Compound  Symmetry  System  experiment  Functional  Remark  Calculated band gap [eV]
(11-20) MgSnN2 surface  #160  6.8 Å thin film  bulk MgSnN2 (alloy, Fm-3m): band gap 2.3 eV  PBE+D3(BJ)  -  0.41
GeSb2Se4  #160  freestanding sheet, 1L  -  rev-vdW-DF2  doubtful: the gap is so narrow that the bands may be crossed or inverted  0.07
(110) chalcopyrite MgSiAs2 surface  -  10.5 Å thin film  bulk MgSiAs2 (I-42d): band gap 1.83 eV  HSE06@PBE  -  1.57
(11-20) In2PSb surface  #156  4.4 Å thin film  -  GGA-PBE  -  1.64
(10-10) Al2NP surface  #166  5.4 Å thin film  -  GGA-PBE  -  0.00
diamond-cubic Ge  Fd-3m  (001) surface, 5.8 Å film, hydrogen-capped  -  HSE06  -  2.53
zinc-blende AlP  #216  -  band gap 2.45 eV (zincblende, 298 K, indirect)  GW (G₀W₀@PBE)  -  2.24
PtAlGa  #216  -  -  r²SCAN  -  0.00
(11-20) Ga4P2AsSb surface  #160  8.1 Å thin film  -  GGA-PBE  -  1.05
(0001) α-Ti surface  #194  11.6 Å thin film  bulk Ti (P63/mmc): band gap 0 eV (a metal, no gap)  r²SCAN  -  0.00
(11-20) w-BN surface  #186  3.8 Å thin film  bulk BN (phase not stated): band gap 6.4 eV (300 K, indirect)  LDA  -  2.03
YCl3  #221  -  -  r²SCAN  -  4.54
(11-20) Ga3AsSb2 surface  #156  8.6 Å thin film  -  GGA-PBE  -  0.70
PbLa2O4  Cmcm  -  -  GGA-PBE  -  2.74
(11-20) GaAlN2 surface  #156  4.8 Å thin film  -  GGA-PBE  -  1.51
(010) AgBiO2 surface  #12  7.1 Å thin film  -  HSE06  -  2.82
SrZn2Ag  #123  -  -  GGA-PBEsol  -  0.00
SnPtS2Se2  P2/m  -  -  PBE+D3(BJ)  -  0.23
WSSe  R3m  sheet, 1 layer  WSSe (R3m): optical gap 1.77 eV (film, 1 layer, 295 K, micro-photoluminescence peak)  LDA  -  1.87
Fe2O3  #167  -  Fe2O3 (phase not stated): band gap 2.2 eV (bulk)  GGA-PBE  -  0.00
(11-20) Pb5SSe2Te2 surface  #160  8.8 Å thin film  -  GGA-PBEsol  -  0.98
(100) GeSiN2O surface  #4  4.8 Å thin film  -  PBE0@PBE  -  4.81
(11-20) SnCdSeTe surface  #160  4.3 Å thin film  -  r²SCAN  -  1.75
InGaSSe  #160  freestanding sheet, 2 ML  -  HSE06@PBE  doubtful: the k-points may have missed a band edge, or a crossing of bands  1.93
AlGa3O6  #8  -  Al0.5Ga1.5O3 (alloy, monoclinic beta, C2/m): band gap 5.15 eV (film, XPS energy loss onset)  HSE06@PBE  -  4.48
Ba7SrZn4S12  #6  -  -  PBE0@PBE  -  3.83
TaMoC2  Imm2  (100) surface, 4.4 Å film  -  r²SCAN  -  0.00
chalcopyrite CuGaSe2  I-42d  (110) surface, 6.0 Å film  bulk CuGaSe2 (chalcopyrite, I-42d): band gap 1.67 eV  HSE06  -  1.64
(010) Ti5VC6 surface  #12  9.0 Å thin film  -  r²SCAN  -  0.00
AlGa2P3O12  #5  -  -  GGA-PBEsol  -  4.61
Sn2S3Se  #8  -  -  PBE+D3(BJ)  -  0.96
Al2HfMoO8  #8  -  -  HSE06@PBE  -  3.34